Simulation summary

ThSi2-type YSi2 (#141) by RPA@r2SCAN => formation enthalpy -0.52 eV/atom
monoclinic SrP2 (#11) by PET-OMAD-S (machine-learned potential) => mean atomic volume 21.9 Å^3/atom
MnCoB2 (Pmc21), at 8 GPa by LDA => magnetic moment 0.10 μB/atom [experiment: Co0.5Mn0.5B (alloy, Pnma) at ambient pressure: saturation moment per atom = 0.4245 μB (VSM)]
Ir3AlCu2 (P4mm) by BEEF-vdW => average DOS within approximately ±0.2 eV of the Fermi level 0.821 states/eV per atom
tetragonal GaCuMg4 (#97), at 8 GPa by HSE06 => computed bandgap energy 0.00 eV
NiTa2Cl12 (P-1) by rVV10 => G_VRH 15.26 GPa, VRH Young's modulus 37.86 GPa, highest spin magnetic moment among all atomic sites 1.473 Bohr magnetons, Poisson's ratio from the Hill-averaged bulk and shear moduli 0.240
monoclinic Zn8Au3 (#12) by HSE06 => formation enthalpy -0.17 eV/atom
CH3SiNO (Pnma) by r2SCAN+D3(BJ) => computed direct band gap 6.286 eV